Simulation summary

Q: What does GGA-PBE give for NaLiB2O4 (I-4) (-3.6% uniaxial strain along [110])?
A: The calculated smallest direct gap is 6.776 eV.

Q: What does r²SCAN+D3(BJ)-ATM give for BiPO5 (Cc)?
A: The calculated smallest direct gap is 2.623 eV.

Task: estimate the r²SCANh result for In2GaAsSb2 (Pmn21, #31) (+1.2% [100] uniaxial strain) (remark: doubtful).
Answer: calculated smallest direct gap 0.494 eV

Task: estimate the HSE06@PBE result for Sr2BiTaO6 (Pmm2).
Answer: calculated smallest direct gap 3.235 eV

Task: estimate the GGA-PBE result for Ba2HfPbO6 (P4/mmm) (+3% uniaxial strain along [100]) (remark: doubtful: the gap is so narrow that the bands may be crossed or inverted).
Answer: calculated smallest direct gap 0.433 eV

Q: What does GGA-PBEsol give for AlTaO4 (Pnc2, #30)?
A: The calculated smallest direct gap is 3.891 eV.

Q: What does WC give for ordered Hf0.25Ti0.75O2 (C2/m, #12) (biaxially strained by +4.5% in the (100) plane, cell otherwise fixed)?
A: The calculated smallest direct gap is 1.737 eV.

Q: What does GGA-PBEsol give for Si (C2/m, #12) (+1.2% [100] uniaxial strain)?
A: The calculated smallest direct gap is 0.435 eV.
Experiment gives unstrained Si (diamond structure, Fd-3m) a smallest direct gap of 3.35 eV (at Gamma point).

Q: What does mBJ give for ZnCo2S4 (Fd-3m, #227) (+3% [001] uniaxial strain)?
A: The calculated smallest direct gap is 2.013 eV.

Q: What does GW (G0W0@PBE) give for Pb2SnTiO6 (P4mm, #99)?
A: The calculated smallest direct gap is 3.808 eV.

Q: What does GGA-PBEsol give for spinel MgAl2S4 (under biaxial strain of +1% in the (001) plane)?
A: The calculated smallest direct gap is 2.346 eV.
As measured, MgAl2S4 (Pnma) has an optical gap of 4.33 eV (at 13 K, by optical absorption, on a single crystal).

Task: estimate the HSE06@PBE result for Sr2HfSnO6 (C2/m, #12) (at a pressure of 1.5 GPa).
Answer: calculated smallest direct gap 5.742 eV

Q: What does r²SCAN give for Tl2SrPbI6 (C2/m, #12) (under biaxial strain of -1.5% in the (001) plane)?
A: The calculated smallest direct gap is 2.875 eV.

Q: What does r²SCAN give for CdSiN2 (R3m, #160) (lattice fixed to that of ZnSiN2)?
A: The calculated smallest direct gap is 0.435 eV.

Task: estimate the HSEsol result for ordered GaP0.6As0.4 (R3m, #160).
Answer: calculated smallest direct gap 1.659 eV
Measurements on GaP0.6As0.4 (alloy, F-43m) find a smallest direct gap of 2.16 eV (polycrystal, 1e+17 carriers per cm³, 300 K, electroreflectance).

Q: What does HSE06@PBE give for ordered InGa0.5Al0.5O3 (R3, #146) (under biaxial strain of +0.8% in the (0001) plane)?
A: The calculated smallest direct gap is 3.452 eV.

Task: estimate the r²SCAN result for thortveitite-type Y2Si2O7 (+3% [001] uniaxial strain).
Answer: calculated smallest direct gap 5.535 eV

Q: What does HSE03 give for ordered Ge1.5Si1.5N4 (C2, #5) (+0.8% [001] uniaxial strain)?
A: The calculated smallest direct gap is 4.361 eV.

Task: estimate the AM05 result for YSc2Ga2N5 (Imm2).
Answer: calculated smallest direct gap 0.908 eV

Q: What does LAK give for HfZr2TiO8 (C222)?
A: The calculated smallest direct gap is 3.545 eV.

Task: estimate the WC result for a nanosheet of ordered WSe1.5Te0.5 (isotropic in-plane strain of +0.8%).
Answer: calculated smallest direct gap 1.331 eV

Task: estimate the LDA (VWN) result for ordered Na0.4Li0.6F (I4/mmm, #139) (under biaxial strain of -1.5% in the (001) plane).
Answer: calculated smallest direct gap 6.893 eV

Task: estimate the GGA-PBEsol result for ordered Mg0.25Zn0.75O (Amm2, #38).
Answer: calculated smallest direct gap 1.220 eV
Experiment gives Mg0.25Zn0.75O (alloy, wurtzite, P63mc) a band gap of 3.8 eV (film, 300 K, optical absorption).

Task: estimate the r²SCAN result for CuInSe2 (I-42d) (on the lattice of CuGaSe2).
Answer: calculated smallest direct gap 0.346 eV
Experiment gives unstrained CuInSe2 (I-42d) a band gap of 1.05 eV (optical absorption).